{"formula": "lead tellurite (PbTeO3)", "sg": "R3c, No. 161", "xc": "DD-r2SCANH with spin-orbit coupling", "difference between the lowest direct and fundamental band gaps (E_dir − E_g) in DD-r2SCANH [eV]": 0.00}
{"formula": "YHgPb", "sg": "P-62m", "xc": "r²SCAN", "calculated E_g [eV]": 0.0}
{"formula": "MgPtSn", "sg": "P42/mmc", "xc": "r²SCAN", "ρ [g/cm^3]": 8.96, "E_coh [eV/atom]": 4.27, "density of states at the Fermi level [per eV per atom]": 0.401}
{"formula": "CsTe2Y", "sg": "R-3m, No. 166", "xc": "r2SCAN with spin-orbit coupling", "r2SCAN spin splitting at the valence band maximum [meV]": 0.000, "Rashba parameter at the VBM (r2SCAN) [eV Å]": 0.00, "r2SCAN spin splitting at the conduction band minimum [meV]": 0.000, "α_R (CBM, r2SCAN) [eV Å]": 0.00, "ΔE_valley (VBM, r2SCAN) [meV]": 0.000}
{"formula": "LuRu", "sg": "Pm-3m, No. 221", "xc": "GGA-PBEsol", "ω_log [meV]": 13.7, "λ_L (clean limit) [nm]": 32, "intrinsic coherence length ξ_0 [nm]": 2155, "λ⟨ω²⟩ [meV²]": 88}
{"formula": "KNaAl2Se4", "sg": "I422", "case": "element: Na", "xc": "PBEsol, harmonic", "lowest non-acoustic phonon frequency at Γ using the PBEsol functional (negative values denote imaginary modes) [1/cm]": 49, "PBEsol maximum zone-center phonon frequency without the nonanalytic term [1/cm]": 398, "lowest phonon frequency at cell-doubling q-points (PBEsol, negative if imaginary) [1/cm]": 36, "PBEsol minimum phonon frequency ω_min (negative if imaginary, otherwise set to 0) [1/cm]": 0, "maximum phonon frequency (PBEsol) [1/cm]": 423, "⟨ω_ph⟩ from PBEsol [1/cm]": 167}
{"formula": "ZnGaSnP3", "sg": "Cm", "xc": "a calculation of effective masses (r2SCAN on HSE06's structure, without spin-orbit coupling)", "hole effective mass in the lightest direction [m0]": 0.17, "largest principal effective mass of holes [m0]": 3.13, "vertical energy spacing from the valence band edge to the next band below [eV]": 0.10, "smallest splitting between the lowest and next conduction bands near the conduction band minimum [eV]": 0.25, "minimum energy spacing between the highest and second-highest valence bands near the band edge [eV]": 0.07, "average effective mass of the heavier carrier (r2SCAN) [m0]": 0.36}
{"formula": "BCuN2Na2", "sg": "I4/mmm, No. 139", "xc": "HSE06", "static relative permittivity": 8}
{"formula": "Sn2OF2", "sg": "C2/m", "xc": "r²SCAN", "calculated smallest direct band-gap energy E_g,dir [eV]": 3.00}
{"formula": "NbO5Ta", "sg": "P-1, No. 2", "xc": "r2SCAN, of the electrons alone", "optical birefringence": 0.238, "refraction index": 2.330}
{"formula": "GeHISi", "sg": "P3m1, No. 156", "xc": "r2SCAN with independent particles and r2SCAN's gap, where absorption reaches 1 per μm", "photon energy at α = 1 × 10⁴ cm⁻¹ [eV]": 1.17}
{"formula": "Ag2Ba3Te4", "sg": "Cm, No. 8", "xc": "r²SCAN", "r2SCAN electronic dielectric constant": 6.81}
{"formula": "silver(II) oxide (AgO)", "sg": "P6_222, No. 180", "xc": "r²SCAN", "ΔE_f [eV/atom]": -0.1, "expt.": "Ag2O2 (P21/c): formation enthalpy = -24.28 kJ/mol, or -0.06291 eV/atom"}
{"formula": "L21 Fe2MnP", "xc": "r²SCAN", "ΔE_f [eV/atom]": -0.1}
{"formula": "Sr2AgPI2", "sg": "P63/mmc", "xc": "r2SCAN+rVV10", "net spin moment [μB/atom]": 0.0}
{"formula": "cesium lithium molybdate (CsLiMoO4)", "sg": "I-4, No. 82", "xc": "r2SCAN+rVV10", "remark": "without LO-TO splitting", "ω_max(Γ) [1/cm]": 945, "expt.": "CsLiMoO4 (F-43m): highest zone-centre phonon = 925 cm⁻¹ (single crystal, stimulated Raman scattering)"}